Compound, Space group, Case, Theory, Remark, Magnetic moment [Bohr magnetons per atom], lab value
ferric oxychloride (FeOCl), P2/c, -, revTPSS, -, 0.0, -
siderite (FeCO3), R-3c, -0.8% biaxial strain in the (0001) plane, DFT (LDA), -, 0.8, -
NiCu intermetallic, R-3m, using the PtCu cell parameters, DFT-PBE, -, 0.2, -
manganese iridium mercury germanide (Mn2Ir4HgGe), R-3m, (0001)-plane biaxial strain: -1.5%, DFT-PBE, -, 1.0, -
Fe2IrNi5 intermetallic, I4/mmm, pressurized to 16 GPa, revTPSS, -, 1.2, -
FeGa2S4, P-42m, -, DFT-r2SCAN, not the ground state, 0.6, -
BaCr4Bi12 intermetallic, Immm, -, DFT-PBE, -, 0.0, -
CoPt intermetallic, P6_3/mmc, spins antiparallel between neighbouring (0001) planes, DFT-PBEsol, -, 0.0, CoPt (P4/mmm): saturation moment per atom = 1.2 μB (magnetization)